Calculated properties

La2Sb (I4/mmm, no. 139) by PBE -> cell volume per atom 34 A^3/atom [experiment: volume 32.32 Å³/atom (diffraction)]
orthorhombic magnesium silicon nitride, (010)-plane biaxial strain: +1% by MACE-MPA-0 (machine-learned potential) -> cell volume per atom 11 A^3/atom
CoNiB (Fmmm), at 4 GPa by MACE-MPA-0 (machine-learned potential) -> cell volume per atom 9 A^3/atom
Zr4GeO10 (Immm) by SevenNet-l3i5 (machine-learned potential) -> cell volume per atom 11 A^3/atom
NbWS4 (P-6m2, no. 187), (0001)-plane biaxial strain: +1% by LDA -> cell volume per atom 18 A^3/atom
LaTi2BiO6 (R32, no. 155) by PBE -> cell volume per atom 12 A^3/atom
Li2AgAl (F-43m, no. 216) by PBEsol -> cell volume per atom 15 A^3/atom [experiment: volume 16.00 Å³/atom (diffraction)]
CuSnO2 (P4mm) by rev-vdW-DF2 -> cell volume per atom 16 A^3/atom